Formula & Symmetry & Method & Volume [Å³/atom] & experiment \\
\hline
antifluorite Li2Te & Fm-3m, No. 225 & DFT-PBEsol & 22 & volume 22.93 Å³/atom (diffraction) \\
lead hafnium titanium oxide (Pb3HfTi2O9) & P4/mmm, No. 123 & DFT (r2SCAN) & 13 & - \\